Formula & Symmetry & System & Method & Remark & Result & experimental value \\
\hline
monoclinic RuRhFe$_2$P$_4$ & Pm, #6 & - & optB86b-vdW & - & net moment 0.02 μB per atom & - \\
NaLaHf2O6 & P4/mmm & - & PBEsol & - & energy of formation -3.25 eV per atom & - \\
trigonal Na$_2$CeN$_2$ & P$\bar{3}$m1, #164 & - & PET-OMat-S (machine-learned potential) & - & bulk modulus 51 GPa & - \\
monoclinic BaLuLiTe$_3$ & P2$_1$/m, #11 & - & r2SCAN & - & volume 33.3 Å³ per atom & - \\
CoAuCuBi3 & P-3m1 & at 1.5 GPa & r2SCAN & - & density of states within about 0.4 eV of the Fermi level 0.587 states/eV per atom & - \\
orthorhombic Ti$_3$VMo$_4$Pd$_4$ & Amm2, #38 & - & r2SCAN & - & density of states within about 0.4 eV of the Fermi level 0.639 states/eV per atom; energy relative to the I4mm order -0.222 meV/atom & - \\
tetragonal TaVGe & I4/mmm, #139 & - & SCAN & doubtful: it includes the strain energy of another functional's geometry & energy of formation -0.42 eV per atom & - \\
Ge$_2$Bi$_2$Se$_5$ & - & 2D slab, under an in-plane biaxial strain of -0.5% & r2SCAN & - & electron affinity 4.68 eV & - \\
monoclinic Ti$_2$Nb$_4$Mo$_8$AlAg & C2/m, #12 & under uniaxial strain of -1.6% in the [100] direction & r2SCAN & - & lattice constant a 14.70 Å; lattice constant b 4.527 Å; lattice constant c 7.855 Å; density 8.821 g/cm³; mean distance to the nearest neighbour 2.692 Å; shortest distance from Al to its first shell of neighbours 2.708 Å & - \\
trigonal BaCuAlF$_6$ & P312, #149 & at a pressure of 1.5 GPa & HSE06 & - & lattice constant a 5.467 Å; lattice constant c 5.238 Å; density 4.186 g/cm³; mean distance to the nearest neighbour 1.945 Å; mean distance from the Cu site to its 6 nearest neighbours 2.233 Å & - \\
Ag7Cu & C2/m & - & r2SCAN+rVV10 & - & density of states within about 0.2 eV of the Fermi level 0.242 states/eV per atom & - \\
rhombohedral Ga$_7$P$_6$Sb & R3m, #160 & - & PET-OMat-S (machine-learned potential) & - & elastic constant C44 35.08 GPa; Poisson's ratio (Hill average) 0.252; Vickers hardness (empirical estimate) 6.082 GPa; longitudinal speed of sound in a polycrystal 5.325 km/s; transverse speed of sound in a polycrystal 3.066 km/s; elastic Debye temperature 361.6 K & - \\
trigonal LaSiTe$_3$ & P$\bar{3}$1m, #162 & - & r2SCAN+D3(BJ) & doubtful & hole mass (harmonic mean over directions) 0.872 m_e & - \\
Mg2Ge & Pnma & +1.6% biaxial strain in the (001) plane & r2SCAN & - & volume 20.3 Å³ per atom & - \\
rhombohedral Sr$_3$Ca$_5$Ni$_2$S$_{12}$ & R32, #155 & -1.6% (11$\bar{2}$0) biaxial strain & PBEsol & - & volume 20.8 Å³ per atom & - \\
M-type LuTaO$_4$ & C2/c, #15 & +1% (100) biaxial strain & HSE06 & - & theoretical band gap 5.68 eV & - \\
AuNiSn4 & I-4m2 & - & SevenNet-l3i5 (machine-learned potential) & - & volume 23.5 Å³ per atom & - \\
rhombohedral TiSiC$_2$ & R3m, #160 & - & r2SCAN & - & energy of formation -0.23 eV per atom & - \\
Cu2NiO2 & C2/c & spins parallel & PBEsol & - & volume 12.0 Å³ per atom & - \\
NpFe2Si2 & I4/mmm & +1.5% biaxial strain in the (001) plane & LDA & - & density of states within about 0.2 eV of the Fermi level 2.982 states/eV per atom; largest spin moment on one atom 0.000 μB & - \\
triclinic Ag$_3$AuHg$_2$O$_8$ & P$\bar{1}$, #2 & - & SevenNet-0 (machine-learned potential) & - & volume 13.8 Å³ per atom & - \\
tetragonal TiMo$_5$Ir$_2$ & P$\bar{4}$m2, #115 & - & PBEsol & - & volume 15.1 Å³ per atom & - \\
CuK₄RbAs₂ & R3̄m, #166 & - & r2SCAN & - & volume 31.4 Å³ per atom & - \\
triclinic C$_6$H$_{11}$NS$_5$ & P1, #1 & - & r2SCAN+D3(BJ) & - & volume 11.7 Å³ per atom & - \\
monoclinic Ba$_2$Cu$_2$Cd$_2$S$_5$ & C2/m, #12 & - & AM05 & - & theoretical band gap 1.05 eV & band gap = 2.21 eV (UV-vis diffuse reflectance) \\
hexagonal ScZr$_8$ & P6/mmm, #191 & - & HSE06 & doubtful: it includes the strain energy of another functional's geometry & energy of formation -0.03 eV per atom & - \\
tetragonal Sc$_5$Pt$_4$Ga & P4/mmm, #123 & - & MS-B86bl & doubtful & density of states within about 0.2 eV of the Fermi level 0.511 states/eV per atom & - \\
tetragonal LaCrCl$_2$F$_4$ & I4/mmm, #139 & - & PBEsol+DMFT & - & largest lasting moment of a d shell in the paramagnet 2.953 μB; largest instantaneous moment of a d shell 3.060 μB & - \\
tetragonal In$_2$AlSe$_4$ & I$\bar{4}$, #82 & +1.5% biaxial strain in (001), no Poisson relaxation & MGGAC & - & density of states within about 0.2 eV of the Fermi level 0.352 states/eV per atom & - \\
cubic MnCo$_2$In & Fm$\bar{3}$m, #225 & - & HSE06 & - & net moment 1.94 μB per atom & - \\
cubic VCd$_3$ & Pm$\bar{3}$m, #221 & under uniaxial strain of -1.5% in the [110] direction & PBEsol+SOC & not the ground state & density of states within about 0.2 eV of the Fermi level 0.879 states/eV per atom; largest spin moment on one atom 2.390 μB; largest orbital moment on one atom, in size 0.084 μB & - \\
orthorhombic CoPtGa$_8$ & Cmmm, #65 & - & PBEsol & - & density of states within about 0.2 eV of the Fermi level 0.494 states/eV per atom & - \\